Simulation summary

At the DFT (PBE) level, Lu2ScAlO6 (#87) (at 4 GPa) shows an electron effective mass of 0.89 electron masses.

At the MACE-MPA-0 (machine-learned potential) level, TiTaRuCu (#216) shows a volume of 15.2 Å³ per atom.

At the DFT-LDA level, NaAlSi (#129) (+1% biaxial strain in the (110) plane) shows a density of states within about 0.2 eV of the Fermi level of 0.144 states/eV per atom, an energy relative to the unstrained cell of 0.879 meV/atom and a mean in-plane stress, positive in tension of 0.700 GPa.

According to DFT-LDA, GeO (P4/nmm) (at 1 GPa) (remark: without LO-TO splitting) has a highest zone-center phonon of 526 cm⁻¹.

According to PET-OMat-S+D3(BJ) (machine-learned potential), ordered Cs2Na0.5Li0.5SbCl6 (#139) (-3% uniaxial strain along [001]) has a volume of 30.0 Å³ per atom.

According to r2SCAN meta-GGA, α′-CoFe (-3% biaxial strain in the (001) plane) has a magnetic moment of 2.35 μB per atom. Experiment gives unstrained CoFe (Pm-3m) a saturation moment per atom of 2.5 μB (0 K).

According to DFT (PBEsol), Sn (#194) (+0.8% biaxial strain in the (11-20) plane) has a strain normal to the (11-20) plane of -0.556 %.

At the r2SCAN meta-GGA level, TaNb2C3 (#12) (Immm order) shows a calculated band gap of 0.00 eV.

According to DFT-LDA, Li6MgCl8 (#225) has a volume of 16.6 Å³ per atom.

According to DFT (PBEsol), BaGe (#63) has a lattice constant a of 5.005 Å, a lattice constant b of 12.02 Å, a lattice constant c of 4.248 Å, a density of 5.459 g/cm³ and a mean distance to the nearest neighbour of 3.013 Å. Experiment gives BaGe (Cmcm) a = 5.062, b = 11.954, c = 4.301 Å (X-ray diffraction, on the paper's own axes).

According to DFT (PBE), PNbS4 (I-4) (-1% biaxial strain in the (001) plane) has an energy relative to the unstrained cell of 0.206 meV/atom and a mean in-plane stress, positive in tension of -0.112 GPa.

At the PBE+D3(BJ) level, Al4N3P (#187) shows a lowest optical phonon at the zone centre (negative if imaginary) of -387.2 cm⁻¹.